PET-OMat-S (machine-learned potential) predicts that Ga3AlN4 (space group R3m) (+1.6% uniaxial strain along [11-20]) has a volume of 12 A^3/atom.
r2SCAN+D3(BJ) gives Pt3TeS5 (space group Cm) (-1.5% uniaxial strain along [010]) a volume of 20 A^3/atom.
r2SCAN gives ordered Mg0.4Hg0.2Zn0.4Se (space group I-4m2) a volume of 25 A^3/atom.
r2SCAN predicts that NiPt3Al8 (space group Pm-3m) has a volume of 17 A^3/atom.
r2SCAN+SOC gives Nb2Zn (space group P4/nmm) a volume of 17 A^3/atom.
PBEsol gives WNi3MgZn (space group I4/mmm) a volume of 13 A^3/atom.
r2SCAN gives AgPtMg2 (space group Cmmm) a volume of 17 A^3/atom.
LDA gives SnCaF6 (space group Fm-3m) a volume of 18 A^3/atom.
r2SCAN gives ordered PbS0.25Se0.5Te0.25 (space group P4/mmm) ((001) in-plane biaxial strain of -0.5%) a volume of 30 A^3/atom.
r2SCAN0 predicts that CdHg2Te3 (space group Cmc21) has a volume of 35 A^3/atom.
r2SCAN+rVV10 gives ordered ReSe1.5Te0.5 (space group P-6m2) a volume of 22 A^3/atom.
HISS predicts that Co5Ge (space group Amm2) (remark: doubtful: the cell isn't fully relaxed) has a volume of 13 A^3/atom.
PBEsol gives Ba4N2Se (space group Cmcm) a volume of 28 A^3/atom.
Measurements on unstrained TiO2 (I41/amd) find a volume of 12.01 Å³/atom (diffraction). PBEsol gives anatase (TiO2) (under uniaxial strain of +0.75% in the [100] direction) a volume of 11 A^3/atom.
PBEsol gives CoMn2Ge (space group F-43m) ((001) in-plane biaxial strain of -1%) a volume of 11 A^3/atom.
HSE06 predicts that SnPb2MgSe4 (space group C2/m) has a volume of 27 A^3/atom.